DFT results

Task: estimate the r²SCAN result for HfScIr2 [P42/mmc].
Answer: mean atomic volume 17.1 Å³/atom

Q: What does MACE-MPA-0 (machine-learned potential) give for RuRhFe2P4 [Pm]?
A: The mean atomic volume is 12.5 Å³/atom.

Task: estimate the PBEsol result for OsTa3 [Pm-3n, no. 223] (ε_[110] = -0.75%, uniaxial).
Answer: mean atomic volume 16.7 Å³/atom

Task: estimate the r2SCAN-L result for metallic rhodium [Fm-3m, no. 225] (ε_[110] = -1%, uniaxial).
Answer: mean atomic volume 14.0 Å³/atom
When unstrained Rh (Fm-3m) is measured, the volume is 13.75 Å³/atom (diffraction).

Task: estimate the MS-B86bl result for Ag5Hf2 [I4/mmm, no. 139].
Answer: mean atomic volume 18.6 Å³/atom

Task: estimate the PBEsol result for diindium selenide [Fmm2, no. 42] (3 GPa).
Answer: mean atomic volume 23.7 Å³/atom

Q: What does mBEEF give for AlSc3O [Pm-3m, no. 221]?
A: The mean atomic volume is 17.0 Å³/atom.

Q: What does CAM-B3LYP give for SC16 gallium(III) arsenide [Pa-3, no. 205]?
A: The mean atomic volume is 21.2 Å³/atom.
When GaAs (F-43m) is measured, the volume is 22.59 Å³/atom (diffraction).

Task: estimate the PBEsol result for SnRuLa3 [Pm-3m, no. 221] (2 GPa).
Answer: mean atomic volume 29.9 Å³/atom

Q: What does PBEsol give for AuMgBa6 [I4/mmm, no. 139]?
A: The mean atomic volume is 45.7 Å³/atom.

Q: What does rev-vdW-DF2 give for VWSTe3 [P3m1, no. 156] (FM)?
A: The mean atomic volume is 23.3 Å³/atom.

Task: estimate the SOGGA result for Cu2AgNi [P2/m, no. 10] (under biaxial strain of -1% in the (100) plane).
Answer: mean atomic volume 12.2 Å³/atom